1. CuGaO2 (Pna21): hybrid DFT (HSE06) computed Eg 1.08 eV [measured: optical gap 1.47 eV (at an unstated temperature, by diffuse reflectance, on a powder)]
2. Tl₂LiAgBr₂Cl₂ (Pmm2): DFT (LDA) computed Eg 1.50 eV
3. C₁₄H₆Mn₂O₆ (P-1): DD-r²SCANH computed Eg 5.70 eV
4. ordered Ba₀.₅Sr₀.₅Sc₂O₄ (P-31m): DD-r²SCANH computed Eg 6.81 eV
5. YSc2SnC (P4/mmm): vdW-DF2 computed Eg 0.00 eV
6. Th3P4-type La₃Te₄, under uniaxial strain of +2% in the [110] direction: HSE12 computed Eg 0.00 eV
7. Mg₂SiO₄ (dimagnesium silicate) (P-3m1): TPSSh computed Eg 6.01 eV [measured: Mg2SiO4 (forsterite, Pnma): band gap 8.7 eV (300 K, normal-incidence specular reflectance)]
8. Hf₂Ti₇C₆ (P1): hybrid DFT (HSE06) computed Eg 0.00 eV
9. Zr₂Sn₂PtSe₁₀ (P3m1): hybrid DFT (HSE06) computed Eg 0.56 eV
10. Hf₂VSSe₅ (P3m1): rev-vdW-DF2 computed Eg 0.00 eV
11. KUCuS₃ (Cmcm), +1.5% [001] uniaxial strain, lateral dimensions fixed: BEEF-vdW computed Eg 0.00 eV
12. Co3PdNi2 (Amm2): DFT (r2SCAN) computed Eg 0.00 eV
13. Sn₂NbSe₃Te₃ (P3m1): DFT (LDA) computed Eg 0.00 eV
14. Ti2Fe2Co2AlGa (P-4m2), on the lattice of Ti2Fe2Ir2AlGa: TPSS (remark: doubtful: the gap is so narrow that the bands may be crossed or inverted) computed Eg 0.04 eV
15. Ba₂YFe₃O₈ (P4/mmm): PBEsol+DMFT computed Eg 1.57 eV
16. PdSe₂Br₆ (P-1): rSCAN computed Eg 1.43 eV